Computed values

Y₄NS₃ in No. 139 by optB88-vdW => volume 19.8 Å³/atom
Cd₄Zn₄S₅Se₃ in No. 160 by r2SCAN => volume 23.6 Å³/atom
2H-MoTe₂ in No. 194 by r²SCAN+rVV10 => volume 25.7 Å³/atom [expt.: volume = 24.96 Å³/atom (diffraction)]
HfTiO₄ in No. 119 by r2SCAN => volume 12.7 Å³/atom
MgSiO3 in C2/m, +1.6% biaxial strain in the (001) plane by optB88-vdW => volume 10.5 Å³/atom [expt.: unstrained MgSiO3 (Pbca): volume = 10.39 Å³/atom (diffraction)]
Ti₂NbSn in No. 63 by HSE06 => volume 17.8 Å³/atom
Mg₂MoO₅ in No. 63 by PBEsol => volume 11.9 Å³/atom
In₄P₂AsSb in No. 156 by r2SCAN => volume 28.7 Å³/atom
SbH in Aem2 by BEEF-vdW (remark: doubtful: it relaxed to a cell whose proportions differ from the given one's by over 8%) => volume 25.7 Å³/atom
CaPbTi₂O₆ in No. 99 by r2SCAN => volume 12.3 Å³/atom
SnSiO₄ in No. 65, at 15 GPa by HSE06 => volume 9.3 Å³/atom
Mg₃ZnO₄ in No. 65 by SCAN+rVV10 => volume 9.3 Å³/atom
KInC₂O₆ in No. 148, +0.8% biaxial strain in the (0001) plane by r2SCAN => volume 13.2 Å³/atom
MgWO₄ in No. 88 by PET-OMat-S (machine-learned potential) => volume 11.4 Å³/atom [expt.: MgWO4 (P2/c): volume = 11.00 Å³/atom (diffraction)]
Hf₂WTiSi₄ in No. 25 by HSE12 => volume 16.2 Å³/atom
Cu4Ni2Sn3Sb3 in R32, +3% biaxial strain in the (11-20) plane by LDA => volume 18.1 Å³/atom